Simulation summary

formula; space group; system; experiment; functional; remark; result
Co3Ni4Sn4; P3m1; -; -; DFT (LDA); -; formation energy -0.10 eV per atom
CeTe3; -; 2D slab, under an in-plane biaxial strain of +1%; -; r2SCAN+rVV10; -; largest spin moment on one atom 0.835 μB
Nb3Ta2C5; P-6m2; with the lattice vectors of Ta2Nb3N5; -; DFT-PBEsol; -; "mean distance to the nearest neighbour 2.214 Å; mean distance from the C site to its 6 nearest neighbours 2.216 Å"
HfGeO4; Cmmm; -; -; DFT-PBEsol; -; "density 7.983 g/cm³; mean distance to the nearest neighbour 1.937 Å; lattice constant a 6.500 Å; lattice constant b 6.627 Å; lattice constant c 3.043 Å; mean distance from the Hf site to its 6 nearest neighbours 2.056 Å"
TiWAl6; P4/mmm; -; -; EAM (force field); doubtful: it relaxed to a cell whose proportions differ from the given one's by over 8%; lowest optical phonon at the zone centre (negative if imaginary) 85.02 cm⁻¹
Al3PAs2; I-4m2; with the lattice vectors of Ga3PAs2; -; DFT (LDA); -; computed smallest direct gap 1.672 eV
GeZrCSn; P3m1; -; -; DFT (LDA); doubtful: it includes the strain energy of another functional's geometry; formation energy 0.41 eV per atom
CrSb2; Pnnm; with the lattice vectors of NiSb2; unstrained CrSb2 (I4/mcm): saturation moment per atom = 0.4 μB (saturation moment); DFT-PBEsol; -; net magnetic moment 0.88 μB per atom